According to r2SCAN, B6AsP5 (130) (space group C222, no. 21) has a surface energy of 1.99 J/m².

At the HSE06 level, InAlN2 (space group Pna21, no. 33) shows a volume of 12.6 Å³ per atom.

At the HSEsol level, Cs16Ag7Bi8RhBr48 (space group I4/m, no. 87) (remark: the magnetic order is undecided) shows a net moment of 0.03 μB per atom.

According to r2SCAN, Rb2Pt2CuAg (space group Pmmn, no. 59) has an energy of formation of 0.16 eV per atom.

At the r2SCAN level, AlTi6O3 (space group P-3m1, no. 164) (remark: the magnetic order is undecided) shows a net moment of 0.00 μB per atom.

At the r2SCAN level, Mg4Po3Se (110) (space group I-42m, no. 121) shows a surface energy of 0.34 J/m².

At the r2SCAN level, Co3Be2Al (space group P-3m1) shows a root-mean-square Fermi velocity of 4.70 10⁵ m/s, a plasma frequency along a of 5.70 eV, a plasma frequency along b of 5.70 eV and a plasma frequency along c of 5.16 eV.

At the r²SCAN+rVV10 level, Ag4CdHf2OF12 (space group C2/m) shows an energy of formation of -2.65 eV per atom.

At the HSE06 level, Li2GdScNb20O32 (space group P1, no. 1) shows a calculated band gap of 1.07 eV.

At the OFR2 level, Heusler Fe2MnSi shows a largest atomic moment of 2.43 μB, a magnetisation of 0.00 T, a size of the spin polarisation at Fermi level of 0.00 % and a lead of parallel spins over the best other order of -17 meV per magnetic atom. In the lab, it shows a saturation moment per atom of 0.625 μB (isothermal magnetization at 100 K).

According to r2SCAN, Zn4Ga6O12S (space group I-43m, no. 217) has a net moment of 0.00 μB per atom.

At the r²SCAN+rVV10 level, WC-type zirconium monosulfide (10-11) shows a surface energy of 1.88 J/m².

According to r2SCAN, ScFe4P2 (space group P42/mnm, no. 136) has an energy of formation of -0.61 eV per atom.

At the r²SCAN+rVV10 level, InCrNbO7 (space group R-3) shows a calculated least direct gap of 2.47 eV.

According to r2SCAN, Nb9Ga4C8 (space group R-3m, no. 166) has a density of 7.34 g/cm³ and an energy above competing phases of 19 meV/atom.

According to HSE06, Zn6PtO8 (space group C2/m, no. 12) has a calculated band gap of 2.72 eV.

According to r2SCAN, a He_i center in ZrNiAsP (space group P4/nmm, no. 129) has a change of the cell's net moment with one He atom added of 0.00 μB.

At the r²SCAN+U level, CuNiP2O7 (space group C2, no. 5) shows an energy of formation of -2.00 eV per atom.

At the r²SCAN+rVV10 level, InNbO4 (space group P2/c) shows a bulk modulus of 185 GPa. Experimentally, it has a bulk modulus of 179 GPa (wolframite).

At the r2SCAN level, a neutral Vac_Mn center in MnV2Se3 (space group P63/mmc, no. 194) shows a change of the net moment by a vacancy of 5.04 μB.

According to the study of doping limits (r²SCAN, against HSE06's band edges), ZnO2 (zinc dioxide) (space group Pa-3, no. 205) has a p-type doping limit above the valence-band top of -0.65 eV.

According to r2SCAN, a neutral N vacancy in Ta17SbN30 (space group Amm2) has a change of the net moment by a vacancy of 0.00 μB.

According to r²SCAN+rVV10, Ta2VSe2S4 (space group Cm, no. 8) has a bulk modulus of 46 GPa.

According to r²SCAN, harmonic, Li3Ti3Ta5Ir8Si8 (space group Amm2, no. 38) has a lowest optical phonon at Γ (negative if imaginary) by r2SCAN of 83 cm⁻¹, a highest phonon at Γ without the LO shift by r2SCAN of 483 cm⁻¹, a lowest phonon among the waves that double the cell (negative if imaginary) by r2SCAN of 45 cm⁻¹, a most imaginary phonon (negative, or 0 if there is none) by r2SCAN of 0 cm⁻¹, a top of the phonon spectrum by r2SCAN of 489 cm⁻¹ and a mean phonon frequency by r2SCAN of 243 cm⁻¹.